{"compound": "Al2MgGd2", "space_group": "P4/mbm", "method": "r²SCAN", "magnetic moment [Bohr magnetons per atom]": 0.00}
{"compound": "orthorhombic EuCl2", "method": "GGA-PBE", "maximum atomic magnetic moment μ_max [μ_B]": 6.87, "μ_0M_s [T]": 1.04, "magnetic energy difference ΔE = E_other − E_FM (lowest-energy other order) [meV per magnetic atom]": 1}
{"compound": "AlMgLiH6", "space_group": "P2", "method": "r²SCAN", "computed min. direct gap [eV]": 4.47}
{"compound": "Ga2Fe3Ag5S10", "space_group": "Pm", "method": "r²SCAN", "maximum atomic magnetic moment μ_max [μ_B]": 3.45, "μ_0M_s [T]": 0.00, "magnetic energy difference ΔE = E_other − E_FM (lowest-energy other order) [meV per magnetic atom]": -378}
{"compound": "ThGd2O2S3", "space_group": "I4mm", "method": "r²SCAN", "density [g/cc]": 6.95, "decomposition energy ΔE_d (compound minus competing phases) [meV per atom]": 13, "cohesive energy [eV/atom]": 6.62}
{"compound": "UMnF6", "space_group": "P2_1/m", "method": "r2SCAN+U", "remark": "the magnetic order is undecided", "magnetic moment [Bohr magnetons per atom]": 0.00}
{"compound": "Be3Li2GeN4", "space_group": "R3m", "method": "r²SCAN", "average volume per atom [Å³ per atom]": 8.9}
{"compound": "OsFeMn4", "space_group": "Cmmm", "method": "r²SCAN", "average volume per atom [Å³ per atom]": 13.4}
{"compound": "CdCN2", "space_group": "R-3m", "method": "r2SCAN+rVV10", "density [g/cc]": 4.86, "decomposition energy ΔE_d (compound minus competing phases) [meV per atom]": -27, "cohesive energy [eV/atom]": 4.71}
{"compound": "Na6AgCl8", "space_group": "I4/mmm", "method": "r²SCAN", "density [g/cc]": 2.52, "cohesive energy [eV/atom]": 3.09}
{"compound": "chalcopyrite CaGeN2", "method": "r²SCAN", "density [g/cc]": 4.45, "cohesive energy [eV/atom]": 4.68}
{"compound": "HfRbFrF6", "space_group": "Cm", "method": "r²SCAN", "r2SCAN electronic dielectric constant": 1.97}
{"compound": "ilmenite-type MnNaCl3", "system": "element: Mn", "method": "PBEsol+U+V", "average linear-response Hubbard U [eV]": 5.05, "average metal–ligand intersite Hubbard V from linear response [eV]": 0.01, "PBEsol+U+V d-orbital weight at the VBM [%]": 19}
{"compound": "Cd4Pt2ScNa", "space_group": "P4/mmm", "method": "r²SCAN", "enthalpy of formation [eV/atom]": -0.40}
{"compound": "AgBaAs", "space_group": "P-6m2", "method": "HSE", "average volume per atom [Å³ per atom]": 28.1, "experiment": "AgBaAs (P63/mmc): volume 27.32 Å³/atom (diffraction)"}
{"compound": "As2O3", "space_group": "P321", "method": "HSE06+D3", "average volume per atom [Å³ per atom]": 17.7, "experiment": "As2O3 (P21/c): volume 16.34 Å³/atom (298 K, diffraction)"}
{"compound": "Li2SO4", "space_group": "Cmcm", "method": "GGA-PBE", "enthalpy of formation [eV/atom]": -1.84, "experiment": "Li2SO4 (A): formation enthalpy -342.8 kcal/mol (298 K)"}
{"compound": "Rb2SnBr4", "space_group": "Cmce", "method": "HSE", "computed min. direct gap [eV]": 1.73}
{"compound": "dreyerite (VBiO4)", "system": "element: Li", "method": "r²SCAN", "largest linear strain of the host on filling with lithium [%]": 2.4, "average Li intercalation voltage [V]": 1.49, "Li insertion capacity [mAh/g]": 81}
{"compound": "Hg3Na5", "space_group": "Cmmm", "method": "GGA-PBE", "average volume per atom [Å³ per atom]": 27.9}
{"compound": "MoKF4", "space_group": "Cmcm", "method": "r²SCAN", "maximum atomic magnetic moment μ_max [μ_B]": 1.65, "μ_0M_s [T]": 0.00, "magnetic energy difference ΔE = E_other − E_FM (lowest-energy other order) [meV per magnetic atom]": -60}
{"compound": "inverse Heusler AlCoFe2", "method": "r²SCAN", "magnetic moment [Bohr magnetons per atom]": 1.54}
{"compound": "CdCO3", "space_group": "P-62c", "method": "HSE", "computed energy band gap [eV]": 4.38}
{"compound": "CsC2N3", "space_group": "Imm2", "method": "r2SCAN+rVV10", "density [g/cc]": 2.44, "decomposition energy ΔE_d (compound minus competing phases) [meV per atom]": 165, "cohesive energy [eV/atom]": 5.21}